Computed values

YAsTe (Pnma, #62), bismuth substituting for tellurium, 1 in 8 | PBEsol (remark: doubtful) | substitutional energy 1.67 eV
Zn₆Zr₂Sc (P6/mmm, #191) | r2SCAN+rVV10 | formation energy per atom -0.37 eV per atom
L10 PtFe | MS1 | density of states N(E) averaged over approximately E_F ± 0.4 eV 0.632 states/eV per atom | spin polarization ratio near the Fermi energy -46.34 % | largest local spin magnetic moment μ_spin 3.182 μ_B; vs experiment: ordered moment 2.8 μB (for Fe, by neutron diffraction, on a bulk sample)
Au₂Ba₈P (C2/m, #12) | HSE06 | density of states N(E) averaged over approximately E_F ± 0.4 eV 0.898 states/eV per atom
Mg₅SrO₆ (C2/m, #12) | SevenNet-l3i5+D3(BJ) (machine-learned potential) | formation energy per atom -2.70 eV per atom
Heusler FeCo₂Si, niobium substituting for iron, 1 in 8 | LDA (remark: doubtful) | spin polarization ratio near the Fermi energy -57.30 %
Hg₃SnSe₄ (I-42m, #121), lithium substituting for mercury (site 2 of 2), 1 in 12 | r2SCAN | calculated widest band gap in the vicinity of the Fermi level 0.225 eV | calculated energy of the lowest unoccupied state relative to the highest occupied state 0.000 eV
Ag₃Au₄La₂, (001) surface slab, about 7 Å thick (on the ordered crystal's own axes), with Pt for the outermost Au | HSE06 | work function φ 3.91 eV
SnCs₂Cl₄Br₂ (I4/mmm, #139) | DD-PBE0 | calculated widest band gap in the vicinity of the Fermi level 5.141 eV | calculated energy of the lowest unoccupied state relative to the highest occupied state 5.141 eV
Pd₄WV (P4/mmm, #123) | PBEsol | formation energy per atom -0.18 eV per atom
stannite Cu2HgSnSe4 (I-42m), Ru substituting for Sn, 1 in 5 | r2SCAN+rVV10 | cell spin magnetic moment 0.000 μ_B | largest local spin magnetic moment μ_spin 0.000 μ_B
Sn₂Au₂LaBa (11-20) (P-3m1, #164), 9.6 Å film | PBEsol | density of states N(E) averaged over approximately E_F ± 0.2 eV 0.666 states/eV per atom
GaInSb₂Se₂Te₄ (Pm, #6) | rev-vdW-DF2 (remark: doubtful: the cell and its end members may not have kept one structure) | ΔH_mix relative to InSbSeTe₂ (R3m) and GaSbSeTe₂ (R3m) 14.35 meV/atom
NbVS5 (P21/m), sheet, 1 layer | vdW-DF2 (remark: doubtful: it includes the strain energy of another functional's geometry) | formation energy per atom -0.86 eV per atom
Ta₃MgB₈ (P6/mmm, #191), neutral tantalum vacancy (site 2 of 2), 48-atom cell, from the pure elements | OFR2 (remark: doubtful: it includes the strain energy of another functional's geometry) | ΔE_f 2.04 eV
CdLi₂Ge (Fm-3m, #225), neutral cadmium antisite on the lithium site, 32-atom cell | WC | density of states N(E) averaged over approximately E_F ± 0.4 eV 0.254 states/eV per atom
beta-HgS (F-43m, #216), phosphorus substituting for sulfur, 1 in 16 | HSE06 | calculated widest band gap in the vicinity of the Fermi level 0.311 eV | calculated energy of the lowest unoccupied state relative to the highest occupied state 0.000 eV; vs experiment: HgS (F-43m): optical gap 0.54 eV (film, absorption edge from transmission and reflection)
A15 V3Pd (Pm-3n) | SevenNet-0 (machine-learned potential) | volume per atom 14.0 A^3/atom; vs experiment: volume 13.96 Å³/atom (diffraction)
ZnAgAu₄Mg₂ (P4/mmm, #123), neutral silver antisite on the gold site, 32-atom cell, from the pure elements | GAM (remark: doubtful: it includes the strain energy of another functional's geometry) | ΔE_f 0.35 eV
RuCuAl2 (Fm-3m), Cd substituting for Al, 1 in 16 | LDA | density of states N(E) averaged over approximately E_F ± 0.4 eV 0.413 states/eV per atom
TiSnO₃ (P-1, #2), gallium substituting for titanium, 1 in 6 | LDA (remark: doubtful: it includes the strain energy of another functional's geometry) | substitutional energy 4.88 eV
ZrMg₁₄Ca (P-6m2, #187), neutral zirconium antisite on the magnesium site (next to 10 Mg and 2 Zr), 32-atom cell, from the pure elements | r2SCAN | ΔE_f 0.45 eV
Y2IrSi2 (P4/mbm), (100) surface, 12.9 Å film | r2SCAN+SOC | specific surface energy 1.56 J/m^2
ZrMo2Se4Te2 (Cm) | r2SCAN | calculated band gap 0.00 eV